Calculated properties

Within PBE+U, IrMnNaO4 (P4_322) is found to have a formation energy from the elements of -1.59 eV atom⁻¹. GaN3Sc2 (P3m1) (P3m1 order with 17% unlike pairs) was studied in GGA-PBEsol, where its formation energy from the elements equals -1.36 eV atom⁻¹. Br3CsTi (P6_3/mmc) was studied in GGA-PBE (remark: doubtful: it includes the strain energy of another functional's geometry), where its formation energy from the elements equals -1.47 eV atom⁻¹. Within SevenNet-0 (machine-learned potential), AuO4Ta (P2/c) is found to have a formation energy from the elements of -1.56 eV atom⁻¹. Within PET-MAD-S 1.6 (machine-learned potential), AgCl2Na (P4/mmm) is found to have a formation energy from the elements of -1.38 eV atom⁻¹. When YTaO4 (C2/c) is measured, the formation enthalpy is -2067 kJ/mol, or -3.571 eV/atom (powder, 298 K, oxide melt solution calorimetry). Within MACE-MPA-0+D3(BJ) (machine-learned potential), M-YTaO4 (C2/c) is found to have a formation energy from the elements of -3.48 eV atom⁻¹. SeTe5Zn6 (P3m1) was studied in GGA-PBEsol, where its formation energy from the elements equals -0.43 eV atom⁻¹. Hf3Ti3N4 (R32) was studied in DFT-LDA (remark: doubtful: it includes the strain energy of another functional's geometry), where its formation energy from the elements equals -1.73 eV atom⁻¹.